Computed values

Crystal; Symmetry; Method; Result; experimental value
RhPt3Zn; Cmcm; r2SCAN; "unscreened free-electron (Drude) plasma energy 4.31 eV; minimum principal-axis bare plasma energy ħω_p,min 2.73 eV; −Re(ε)/Im(ε) at a wavelength of 633 nm 0.40; solar absorptance of an opaque sample 29 %; T_lum (film thickness 10 nm) 14 %; bandwidth of hyperbolic dispersion 0.00 eV"; -
CaLaAu10; Pmmm; r2SCAN; "ε2 at 0.5 eV excluding the intraband (Drude) term 81; ε2 at 0.75 eV excluding the intraband (Drude) term 45; ε2 at 1 eV excluding the intraband (Drude) term 25; ε2 at 1.25 eV excluding the intraband (Drude) term 14; ε2 at 1.5 eV excluding the intraband (Drude) term 12; ε2 at 2 eV excluding the intraband (Drude) term 9.9"; -
Ca2Ag5Ga5; Pmmm; r2SCAN; "ε2 at 3 eV excluding the intraband (Drude) term 10; ε2 at 5 eV excluding the intraband (Drude) term 4.9"; -
LiSmP4O12; C2/c; r2SCAN; "C11 129 GPa; C12 14.2 GPa; C13 38.6 GPa; C22 135 GPa; C23 36.4 GPa; C33 113 GPa"; -
SrYAuSi3; Fmmm; r2SCAN; mean atomic volume 21.5 Å^3/atom; -
Y2FeRu3; R-3m; r2SCAN; "ε2 at 3 eV excluding the intraband (Drude) term 15; ε2 at 5 eV excluding the intraband (Drude) term 7.3"; -
La8Y2Mg; C2/m; r2SCAN; "lanthanum 5d density of states at the Fermi energy per eV per lanthanum atom 1.19; lanthanum 4f density of states at the Fermi energy per eV per lanthanum atom 0.13; yttrium 4d density of states at the Fermi energy per eV per yttrium atom 1.24"; -
LaMgMnGe2; I-4m2; r2SCAN; "saturation magnetic polarisation Js 0.40 T; spin polarization ratio at the Fermi level -18 %"; -
barium chlorapatite (Ba5(PO4)3Cl); -; HSE06; "calculated minimum direct energy gap 6.90 eV; calculated band gap including spin-orbit coupling 6.84 eV"; -
Nd2Fe2O3Se2; I4/mmm; r2SCAN; mh* (ab plane) 3.7 m_e; -
SrAgIn2; R3m; r2SCAN; "bandwidth of hyperbolic dispersion 0.00 eV; mean imaginary part of the interband dielectric function from 800 to 2500 nm 24"; -
La3NiGe2; Pnma; r2SCAN; g(EF) 0.37 per eV per atom; -
Ta4MnSi; P4/mcc; r2SCAN; "Fermi-level density of states g(EF) in the presence of SOC 0.81 per eV per atom; cohesive energy with SOC 6.61 eV atom⁻¹"; -
Rb2Ac2ZrS6; C2/m; r2SCAN+rVV10; "electron effective mass for density of states calculations 0.95 m_e; effective density of states in the conduction band at 300 K 2.3e+19 cm⁻³; gap to the next-higher conduction band 0.23 eV; effective mass of holes 3.8 m_e; hole DOS effective mass 6.9 m_e; Nv at 300 K 4.5e+20 cm⁻³"; -
UIr; Cmcm; r2SCAN; net magnetization 0.00 μ_B/atom; UIr (P21): saturation moment per atom 0.246 μB (single crystal, 2 K, SQUID magnetometry)
Sr2Ga3Al4Ge; P-4m2; r2SCAN; mean atomic volume 21.4 Å^3/atom; -